Simulation summary

We ran r²SCAN on BaZn₂S₃ (P-4m2) and found that its B0 is 66 GPa.
We ran HSE06+D3 on Si₄CH₃Br (P3) and found that its net magnetic moment μ is 0.0 μB/atom.
We ran HSE06 on Cs3H(SH)2 (P4/n) and found that its computed direct gap Eg^dir is 3.96 eV.
When MgNiGe (Pnma) is calculated with r²SCAN, the net magnetic moment μ is 0.0 μB/atom.
We ran r²SCAN on Hf₄Ti₂C (R-3m) and found that its net magnetic moment μ is 0.0 μB/atom.
When Li₂Tm₃PS₄ (R-3m) is calculated with HSE06 (remark: 4f levels left out), the computed direct gap Eg^dir is 2.39 eV.
When IrBr₃ (R-3) is calculated with r2SCAN+rVV10, the εs is 6.
We ran r²SCAN on BeB₂Se₄ (Pc) (remark: without LO-TO splitting) and found that its highest Γ-point phonon frequency is 646 cm^-1.
When CuHS (P4/nmm) is calculated with r2SCAN+D4, the crystal density is 4.00 g/cm^3.
When CaPdGe₃ (I4mm) is calculated with PBEsol, the net magnetic moment μ is 0.0 μB/atom.
We ran r²SCAN on Lu₂AgAuO₄ (P2/m) and found that its hole effective mass in the heaviest direction is 1.45 m_e, its splitting between the top two valence bands at the VBM is 0.01 eV, its smallest splitting between the lowest and next conduction bands near the conduction band minimum is 0.81 eV and its minimum VB1–VB2 splitting over states near the VBM is 0.00 eV.
When GaIBr4Cl4 (C2) is calculated with rev-vdW-DF2, the formation energy per atom is -0.5 eV atom⁻¹.
Experiment gives LiMnO2 (Pmmn) a volume of 9.24 Å³/atom (diffraction). When monoclinic LiMnO₂ (C2/m) is calculated with a learned potential, at 300 K with vibrations, on a structure that the potential relaxed and DFT didn't, the MLIP atomic volume at 300 K with phonon contributions is 9.29 Å³ per atom.
When Sr4As2O (I4/mmm) is calculated with r2SCAN, of the electrons alone, at long wavelengths, the birefringence Δn is 0.091 and the refractive index is 2.590.
We ran HSE06 on BaHfN₂ (P4/nmm) and found that its mean atomic volume is 18 Å³ per atom.
We ran r2SCAN+rVV10 on Sr₂RhH₅ (I4mm) and found that its mean atomic volume is 14 Å³ per atom.